DFT results

Crystal	Space group	Case	experiment	Functional	Remark	Result
Ba2TiTaO6	P4/mmm	at 12 GPa	-	GGA-PBE	-	density of electronic states g(E) within roughly 0.2 eV on either side of the Fermi level 0.191 states/eV per atom
Li2CdSiTe4	I-4	+6.75% shear strain between [100] and [001]	-	GGA-PBEsol	-	orientationally averaged effective hole mass (harmonic average) 0.399 mₑ
ordered CdS0.25Se0.75	Pm	-	-	PBE0@PBE	-	theoretical E_gap 2.3 eV
rutile GeO2	-	-0.5% biaxial strain in the (001) plane	-	GGA-PBEsol	-	strain component in the direction normal to (001) 0.323 %
MnPtAgGe	F-43m	-	-	GGA-PBEsol	-	density of electronic states g(E) within roughly 0.2 eV on either side of the Fermi level 0.368 states/eV per atom; mean carrier speed at the Fermi energy 5.676 10⁵ m/s; spin polarisation near the Fermi level -1.43 %; largest atomic spin magnetic moment 3.668 Bohr magnetons
Y3InN4	Pmmm	-	-	GGA-PBEsol	-	volume per atom 14 A^3/atom
Na2O	Pnma	+2% uniaxial strain along [100]	unstrained Na2O (Fm-3m): volume = 14.25 Å³/atom (diffraction)	PET-OMAD-S (machine-learned potential)	-	volume per atom 13 A^3/atom
CdBi2	I4122	-	-	GGA-PBEsol	-	volume per atom 33 A^3/atom
ordered Sn0.25Si0.25Ge0.5	P-4m2	-3% uniaxial strain along [100], other dimensions held	-	GGA-PBE	-	softest optical mode frequency at q = 0 (negative if unstable) 65.66 1/cm
SiO2	Ama2	+2% biaxial strain in the (100) plane	unstrained SiO2 (P3121): volume = 12.56 Å³/atom (diffraction)	WC	-	volume per atom 16 A^3/atom
Pb2CaCl6	I4/mmm	-	-	LDA	-	enthalpy of formation -1.6 eV per atom
Sn2NbTiO6	I4mm	-1.5% biaxial strain in the (001) plane	-	GGA-PBEsol	-	lattice constant a 5.507 angstrom; c lattice constant 8.509 angstrom; mass per unit volume 6.102 g/cm³; mean nearest-neighbor separation 1.991 angstrom; minimum first-shell distance around O 1.779 angstrom; maximum first-shell O–neighbour separation r_max 2.015 angstrom
ordered SrZr0.25Ti0.75O3	Pmmm	-0.5% biaxial strain in the (010) plane	-	r²SCAN	-	orientationally averaged effective hole mass (harmonic average) 1.320 mₑ; E_strain 0.842 meV per atom; average in-plane normal stress (+ tensile, − compressive) -1.872 GPa
AlB2N2P	Cm	-	-	HSE	-	theoretical E_g (direct) 2.419 eV
Ti4SiPd	P-6m2	-	-	PET-OMat-S (machine-learned potential)	-	stiffness matrix element C44 39.63 GPa; ν (Hill average) 0.348; aggregate compressional wave velocity V_P 5.703 km/s; isotropic aggregate V_S 2.753 km/s; Debye temperature from elastic constants 366.5 K
Fe3Co2Ni	Cmmm	-	-	GGA-PBE	-	mass per unit volume 8.279 g/cm³; mean nearest-neighbor separation 2.457 angstrom; lattice constant a 3.916 angstrom; lattice constant b 11.75 angstrom; c lattice constant 3.000 angstrom; mean bond length between the Ni site and its 14 nearest neighbours 2.628 angstrom
CdGeAs2	Aem2	+1.6% biaxial strain in the (100) plane, other dimensions held	-	r²SCAN	-	E_strain 5.309 meV per atom; average in-plane normal stress (+ tensile, − compressive) 2.081 GPa
SnS	P4/nmm	-	-	LDA	-	softest optical mode frequency at q = 0 (negative if unstable) 63.47 1/cm
Al2TeSe	P-6m2	+1.5% shear strain between [11-20] and [0001]	-	r2SCAN+D4	-	theoretical E_g (direct) 1.738 eV
ordered Mg0.25Hg0.25Zn0.5O	P3m1	+4.5% shear strain between [0001] and [1-100]	-	GGA-PBEsol	doubtful: the gap is so narrow that the bands may be crossed or inverted	theoretical E_gap 0.1 eV
MgLiP	Pnma	-	-	GGA-PBE	-	compression modulus 58 GPa
GaP	R-3m	-2.4% biaxial strain in the (10-10) plane	unstrained GaP (cubic, F-43m): hole mass = 0.6 m_e	LDA	-	orientationally averaged effective hole mass (harmonic average) 0.223 mₑ; E_strain 13.96 meV per atom; average in-plane normal stress (+ tensile, − compressive) -4.763 GPa
L10 NiCu	-	-	-	GGA-PBE	-	lattice constant a 2.506 angstrom; c lattice constant 3.610 angstrom; mass per unit volume 8.951 g/cm³; mean nearest-neighbor separation 2.506 angstrom
M'-YTaO4	P2/c	-	-	GGA-PBEsol	-	ΔE (vs. P-4m2 phase) -195.9 meV per atom